Calculated properties

compound, space group, case, measured, method, remark, result
boron nitride, "Fmm2, No. 42", shear strain of +3.6% between the [001] and [010] directions, -, rVV10, -, strain energy per atom -0.118 meV/atom; shear component of the stress tensor -0.117 GPa
hexagonal close-packed argon, -, pressurized to 4 GPa, Ar (Fm-3m) at ambient pressure: optical gap 12.06 eV (n=1 exciton in vacuum-ultraviolet absorption), GW (G₀W₀@r2SCAN), -, calculated lowest direct bandgap 13.48 eV
LaNi4In, F-43m, -, -, MACE-MPA-0 (machine-learned potential), -, aggregate compressional wave velocity V_P 4.566 km/s; transverse wave speed c_T in a polycrystalline solid 2.292 km/s; Debye temperature Θ_D from the average sound velocity 306.4 K
ditantalum pentoxide, "Cmmm, No. 65", "biaxially strained by +2.4% in the (010) plane, cell otherwise fixed", Ta2O5 (phase not stated): band gap 4.0 eV (n-type), DD-RSH-CAM, -, calculated band gap 4.28 eV
AuCa2CuP2, "P-6m2, No. 187", (10-10) plane strained biaxially by -1%, -, HSE06 hybrid DFT, -, average volume per atom 19.6 A^3/atom
MgPt2Sc3, "P4/mmm, No. 123", -, -, DFT-LDA, -, formation energy -0.87 eV atom⁻¹
ordered W0.5Mo0.5Ru, "P4/mmm, No. 123", -, -, DFT (PBEsol), -, elastic modulus C13 262.8 GPa; elastic modulus C33 441.4 GPa; elastic modulus C44 161.9 GPa; Poisson's ratio (Hill) 0.319; aggregate compressional wave velocity V_P 5.966 km/s; transverse wave speed c_T in a polycrystalline solid 3.077 km/s
graphite (C), P63/mmc, -1% uniaxial strain along [1-100], -, vdW-DF3-opt1, -, strain energy per atom 3.106 meV/atom; σ_uniaxial (tensile > 0) -10.64 GPa
ordered Mg0.5Zn0.5S, "P3m1, No. 156", (0001) plane strained biaxially by -1.2%, -, HSE06 hybrid DFT, -, calculated lowest direct bandgap 3.737 eV
Al3Co2Ru, "P4/mmm, No. 123", -, -, HSE06 hybrid DFT, -, calculated band gap 0.00 eV
YLuV2Se8, I-4, -0.75% biaxial strain in the (001) plane, -, r2SCAN meta-GGA, -, lattice parameter a 6.343 Å; cell parameter along the c axis 14.68 Å; crystallographic density D_x 5.607 g/cm^3; mean nearest-neighbour distance 2.391 Å; smallest first-neighbour distance of vanadium 2.286 Å; maximum first-shell V–neighbour separation r_max 2.292 Å
AgTl3As2Se2, P-4m2, -, -, PET-OMAD-S (machine-learned potential), without LO-TO splitting, ω_max(Γ) 185 cm⁻¹
CsH4KRb2, "Cmmm, No. 65", -, -, revPBE0, -, calculated lowest direct bandgap 4.540 eV
NiRu2, "P-62m, No. 189", -, -, vdW-DF2, -, electronic DOS in a window of about ±0.2 eV centered on the Fermi energy 1.362 states/eV per atom
PtPbBiO6, P312, +2.4% biaxial strain in the (0001) plane, -, DFT (PBEsol), -, lowest optical-branch frequency at the BZ center (negative for an imaginary mode) 64.19 cm⁻¹
CNZr4, "Cmmm, No. 65", (010) plane strained biaxially by -2%, -, r2SCAN meta-GGA, -, lattice parameter a 7.547 Å; lattice parameter b 7.823 Å; cell parameter along the c axis 3.289 Å; crystallographic density D_x 6.686 g/cm^3; mean nearest-neighbour distance 2.260 Å; smallest first-neighbour distance of zirconium 2.239 Å
Na2AcYTe2S2, P2/m, -, -, rVV10, doubtful, reciprocal of the direction-averaged inverse hole effective mass 0.537 mₑ
Au2InSb, "Pm, No. 6", "+1.5% uniaxial deformation along [010], cell otherwise fixed", -, MACE-MPA-0 (machine-learned potential), -, lowest optical-branch frequency at the BZ center (negative for an imaginary mode) 29.34 cm⁻¹
BeGeNa2SSe3, "P1, No. 1", "biaxially strained by +1.5% in the (001) plane, cell otherwise fixed", -, r2SCAN meta-GGA, -, mean nearest-neighbour distance 2.365 Å; smallest first-neighbour distance of sodium 2.813 Å; maximum first-shell Na–neighbour separation r_max 3.024 Å
red copper oxide, "Fm-3m, No. 225", -, -, r2SCAN meta-GGA, -, electronic DOS in a window of about ±0.2 eV centered on the Fermi energy 1.327 states/eV per atom; average v_F 1.083 10⁵ m/s
Al4Ru2Sc3Ti3, "I4/mmm, No. 139", -, -, optB86b-vdW, doubtful: it includes the strain energy of another functional's geometry, formation energy -0.48 eV atom⁻¹
ordered Hf0.75Zr0.25C, "P-6m2, No. 187", -, -, WC, -, electronic DOS in a window of about ±0.2 eV centered on the Fermi energy 0.149 states/eV per atom
Ag2GaSr, "R-3m, No. 166", "+1.6% uniaxial deformation along [1-100], cell otherwise fixed", -, r2SCAN meta-GGA, -, calculated band gap 0.00 eV
F4Fr5H, "I4/m, No. 87", -, -, r2SCAN meta-GGA, doubtful, reciprocal of the direction-averaged inverse hole effective mass 1.437 mₑ
stannous selenide, "P3m1, No. 156", (0001) plane strained biaxially by +1.2%, -, DFT-LDA, doubtful: it relaxed to a cell whose proportions differ from the given one's by over 8%, strain energy per atom 1.412 meV/atom; average in-plane stress (σ_xx + σ_yy)/2 (tensile > 0) 0.677 GPa
SnCdSe2, P63mc, on the lattice of SnZnSe2, -, rev-vdW-DF2, -, lowest optical-branch frequency at the BZ center (negative for an imaginary mode) 18.98 cm⁻¹
ordered Sn0.25Si0.25Ge0.5, "R3m, No. 160", -, -, PET-OMAD-S (machine-learned potential), -, average volume per atom 24.7 A^3/atom
B3N2P, I-4m2, +1.5% biaxial strain in the (110) plane, -, DFT (PBEsol), -, strain energy per atom 6.480 meV/atom; average in-plane stress (σ_xx + σ_yy)/2 (tensile > 0) 9.034 GPa
In2MgO6Si, "R-3, No. 148", -, -, DFT-LDA, -, formation energy -2.42 eV atom⁻¹
sodium tetrahydridogallate, "F-43m, No. 216", -, -, r2SCAN+D4, -, formation energy -0.10 eV atom⁻¹
BaGa4S4Se4Sr, "C222, No. 21", pressurized to 4 GPa, -, DFT (PBEsol), -, calculated band gap 2.03 eV
SnMg3O4, P-4m2, -, -, r2SCAN meta-GGA, -, average volume per atom 13.5 A^3/atom